DFT results

Q: What does r2SCAN give for CoSr₂Se₄ in P4/nmm, no. 129?
A: The average volume per atom is 29.9 A^3/atom.

Task: estimate the LDA result for Pd₄H₃ in Pm3̄m, no. 221.
Answer: average volume per atom 9.1 A^3/atom

Q: What does r2SCAN+rVV10 give for IrLi₂TeSe₅ in P2₁/m, no. 11?
A: The average volume per atom is 23.7 A^3/atom.

Task: estimate the r2SCAN result for RhSc₄Li₁₉Ge₈ in F4̄3m, no. 216 (ISPIN = 1).
Answer: average volume per atom 15.2 A^3/atom

Q: What does r2SCAN+rVV10 give for GaZnSi₂P₄ in C2, no. 5?
A: The average volume per atom is 19.3 A^3/atom.

Q: What does r2SCAN+rVV10 give for In₃SbS₄ in P1̄, no. 2?
A: The average volume per atom is 26.2 A^3/atom.

Task: estimate the r2SCAN+U result for manganese(II) oxide in P6₃/mmc, no. 194.
Answer: average volume per atom 11.0 A^3/atom
Experiment gives MnO (Fm-3m) a volume of 10.98 Å³/atom (diffraction).

Q: What does r2SCAN give for L12 MnNi3 in Pm-3m?
A: The average volume per atom is 11.2 A^3/atom.
When it is measured, the volume is 11.60 Å³/atom (diffraction).

Q: What does r2SCAN+rVV10 give for NbBiSb₂Te₆ in P1, no. 1?
A: The average volume per atom is 32.0 A^3/atom.

Task: estimate the r2SCAN result for NbZnF₆ in P1̄, no. 2.
Answer: average volume per atom 13.6 A^3/atom

Task: estimate the r2SCAN result for Cs4Zn3CrO8 in P-4.
Answer: average volume per atom 18.9 A^3/atom

Q: What does r2SCAN give for V4Pt5Ge5 in I-4?
A: The average volume per atom is 17.7 A^3/atom.

Q: What does r2SCAN+rVV10 give for AlGeSiTe in P3̄m1, no. 164?
A: The average volume per atom is 26.0 A^3/atom.

Task: estimate the r2SCAN result for Nb₁₃B₂N₅ in P3, no. 143.
Answer: average volume per atom 13.5 A^3/atom

Task: estimate the r2SCAN+rVV10 result for silicon diiodide in P3̄m1, no. 164.
Answer: average volume per atom 34.1 A^3/atom

Task: estimate the r2SCAN result for Ag2CrSi in P4/nmm.
Answer: average volume per atom 14.7 A^3/atom